{"compound": "Al3Pd4Ti", "space_group": "R-3m", "method": "r²SCAN", "average DOS within approximately ±0.4 eV of the Fermi level [states/eV per atom]": 0.488}
{"compound": "Ni4TiMg3", "space_group": "P4/mmm", "system": "Ag_Ni defect (9-fold site), substituted fraction x = 1/16", "method": "r2SCAN+rVV10", "average DOS within approximately ±0.4 eV of the Fermi level [states/eV per atom]": 0.589}
{"compound": "Ga3ZnCa", "space_group": "I-4m2", "system": "neutral V_Ga defect (5-fold site), supercell of 25 atoms", "method": "HSE", "average DOS within approximately ±0.4 eV of the Fermi level [states/eV per atom]": 0.266}
{"compound": "Fe3Si (triiron silicide)", "space_group": "P4/mmm", "method": "optPBE-vdW", "average DOS within approximately ±0.4 eV of the Fermi level [states/eV per atom]": 0.831, "spin polarization around the Fermi energy [%]": 20.93, "largest atomic spin magnetic moment [μ_B]": 2.285, "measured": "Fe3Si (Fm-3m): ordered moment 1.2 μB (for Fe)"}
{"compound": "WTaAs2", "space_group": "Amm2", "method": "r²SCAN", "average DOS within approximately ±0.4 eV of the Fermi level [states/eV per atom]": 0.533, "mixing enthalpy with respect to Cmcm WAs and Cmcm TaAs [meV atom⁻¹]": 7.559}
{"compound": "NiHf6Te2", "space_group": "P31m", "method": "GGA-PBEsol", "average DOS within approximately ±0.4 eV of the Fermi level [states/eV per atom]": 0.634}
{"compound": "WIr2Rh", "space_group": "Amm2", "system": "neutral Rh-on-W antisite (site 2 of 2), 32-atom cell", "method": "r2SCAN+SOC", "average DOS within approximately ±0.4 eV of the Fermi level [states/eV per atom]": 0.732}
{"compound": "Fe5Sn7", "space_group": "I4mm", "system": "Cd substituting for Sn (site 1 of 3), 1 in 21", "method": "r2SCAN+rVV10", "average DOS within approximately ±0.4 eV of the Fermi level [states/eV per atom]": 0.505, "spin polarization around the Fermi energy [%]": -17.40, "net magnetic moment of the simulation cell (spin only) [μ_B]": 35.94, "largest atomic spin magnetic moment [μ_B]": 2.705}
{"compound": "ordered TiIrCoGa0.5Al0.5", "space_group": "P-4m2", "method": "GGA-PBEsol", "average DOS within approximately ±0.4 eV of the Fermi level [states/eV per atom]": 0.523, "spin polarization around the Fermi energy [%]": 37.32, "largest atomic spin magnetic moment [μ_B]": 0.927}
{"compound": "In6As5Sb", "space_group": "P-1", "method": "rMS-RPBEl", "average DOS within approximately ±0.4 eV of the Fermi level [states/eV per atom]": 0.460}
{"compound": "AlZn2Nb", "space_group": "P4/mmm", "method": "r²SCAN", "average DOS within approximately ±0.4 eV of the Fermi level [states/eV per atom]": 0.226}
{"compound": "T′-lanthanum copper oxide", "space_group": "I4/mmm", "system": "Br_O defect (4-fold site), Br doping level: 5%", "method": "optPBE-vdW", "average DOS within approximately ±0.4 eV of the Fermi level [states/eV per atom]": 0.121}
{"compound": "D022 vanadium trialuminide", "system": "Ge_V defect, substituted fraction x = 1/9", "method": "HSE", "average DOS within approximately ±0.4 eV of the Fermi level [states/eV per atom]": 0.263}
{"compound": "RuMgSi4", "space_group": "Fmmm", "system": "neutral Si_Ru defect, supercell of 24 atoms", "method": "r²SCAN", "average DOS within approximately ±0.4 eV of the Fermi level [states/eV per atom]": 0.328}
{"compound": "Ga4Au2YCa", "space_group": "Amm2", "method": "r²SCAN", "average DOS within approximately ±0.4 eV of the Fermi level [states/eV per atom]": 0.256}
{"compound": "Nb3Ti4N7", "space_group": "C2/m", "system": "neutral V_N defect (site 2 of 4), supercell of 42 atoms", "method": "HSE", "average DOS within approximately ±0.4 eV of the Fermi level [states/eV per atom]": 0.299}